Calculated properties

formula & symmetry & case & experimental value & method & volume [Å³/atom] \\
\hline
ordered Zn0.25Mg0.75S0.75Se0.25 & R3m & (11-20) biaxial strain, ε = +1% & - & DFT-PBEsol & 23 \\
B2 RhMn & - & - & volume 14.10 Å³/atom (diffraction) & MACE-MPA-0 (machine-learned potential) & 14 \\